Formula  Space group  Case  Method  Remark  Result  lab value
ordered Hg0.75Zn0.25Te  I-42m  -  GAM  -  C44 18.23 GPa; Hill-averaged Poisson ratio 0.295; v_L (polycrystal) 2.636 km s⁻¹; transverse sound velocity v_t of the polycrystalline aggregate 1.422 km s⁻¹; θ_D from the mean sound velocity 141.4 K  -
Ti-W-Ru compound Ti3W2Ru  P4/mmm  -  DFT (PBEsol)  without LO-TO splitting  highest phonon wavenumber at q = 0 (without LO–TO splitting) 319 cm-1  -
Mg4TeO7  R3  -  DFT-LDA  -  E_form -1.61 eV per atom  -
Nb4B2SnTe  P-6m2  uniaxial strain ∥ [11-20]: -2.4%  MACE-MPA-0 (machine-learned potential)  -  E_strain 5.767 meV atom⁻¹; σ_uniaxial (tensile > 0) -4.766 GPa  -
La-Hg-Al compound LaHg3Al  I4mm  (001) in-plane biaxial strain of -1%  r2SCAN meta-GGA  -  N(E) within ~0.2 eV of E_F 0.397 states/eV per atom; E_strain 1.387 meV atom⁻¹; mean in-plane stress (negative in compression) -0.906 GPa  -
lanthanum platinum zinc nitride La2PtZnN  P4/mmm  -  HSE06 hybrid DFT  -  bulk modulus 97 GPa  -
ordered Cs0.5K1.5AuAs  Pm  -  DFT (PBEsol)  without LO-TO splitting  highest phonon wavenumber at q = 0 (without LO–TO splitting) 212 cm-1  -
ScIr3  Pm-3m  on the lattice of VIr3  r2SCAN meta-GGA  -  average nearest-neighbor distance 2.698 Å; mean Sc-site bond distance (CN = 12) 2.698 Å  -
sodium silver iron bromide NaAgFeBr4  P2/m  -  HISS  -  largest normal-mode wavenumber at the simulation cell's Brillouin-zone center 196.2 cm-1; maximum local spin moment 3.743 μB; ΔH_mix relative to Ag2FeBr4 (Cmmm) and Na2FeBr4 (Cmmm) 2.497 meV atom⁻¹  -
BiSb3S4Br4  P1  -  rVV10  -  conduction-band effective mass 0.26 mₑ  -
Se5S3  P1  under 8 GPa pressure  r2SCAN+D3(BJ)  -  lowest zone-centre optic mode frequency (negative when imaginary) 44.59 cm-1  -
tungsten chloride WCl3  R-3c  -  DFT (PBEsol)  doubtful: a missing or small moment may come from starting with too little spin, or none  calculated bandgap 0.00 eV  -
InAl3As4  P3m1  on the lattice of InAl3P4  r2SCAN meta-GGA  -  calculated bandgap 1.46 eV  -
Mo-Pd compound MoPd2  R-3m  -  DFT (PBEsol)  -  phonon resistivity ρ_ph perpendicular to c at T = 300 K 14.50 μΩ-cm; c-axis ρ_e-ph at 300 K 25.44 μΩ-cm; total EPC strength λ 0.703; electron mean free path at 300 K 4.483 nm  -
Sr2CaO3  P-3m1  +1% biaxial strain in the (0001) plane, other dimensions held  DFT (PBEsol)  without LO-TO splitting  highest phonon wavenumber at q = 0 (without LO–TO splitting) 455 cm-1  -
Ta10PdPt  C2/m  -  DFT (PBEsol)  -  N(E) within ~0.4 eV of E_F 0.858 states/eV per atom; Hill-averaged shear modulus G_H 73.24 GPa; modulus of elasticity (Hill average) 197.8 GPa; largest normal-mode wavenumber at the simulation cell's Brillouin-zone center 185.6 cm-1; Hill-averaged Poisson ratio 0.350; v_L (polycrystal) 4.310 km s⁻¹  -
V-W compound V4W  R-3m  -  r2SCAN meta-GGA  -  atomic volume 13.8 Å³/atom  -
titanium molybdenum aluminum nitride Ti2MoAlN2  Imm2  under 16 GPa pressure  r2SCAN meta-GGA  -  N(E) within ~0.2 eV of E_F 0.594 states/eV per atom  -
copper silver nickel oxide CuAg2Ni3O6  C2/m  -  DFT-LDA  -  calculated bandgap 0.00 eV  -
BaHOBr  P63mc  -  DFT (PBEsol)  -  atomic volume 22.8 Å³/atom  -
stannite SnCdCu2Se4  I-42m  -  DFT (PBEsol)  -  atomic volume 24.1 Å³/atom  volume = 24.26 Å³/atom (diffraction)
ordered In0.5Al0.5N  Pmn21  uniaxial strain ∥ [010]: -1.6%  r2SCAN+D3(BJ)  -  calculated bandgap 1.57 eV  In0.5Al0.5N (alloy, wurtzite, P63mc): optical gap = 2.56 eV (film, sputtered on sapphire, degenerate n-type 10^20-10^21 cm-3, Burstein-Moss shifted)
W-Au compound WAu5  Cmmm  -  HSE06 hybrid DFT  -  bulk modulus 177 GPa  -
Ni-Cu-Al compound Ni2CuAl3  Cmmm  -  r2SCAN meta-GGA  without LO-TO splitting  highest phonon wavenumber at q = 0 (without LO–TO splitting) 350 cm-1  -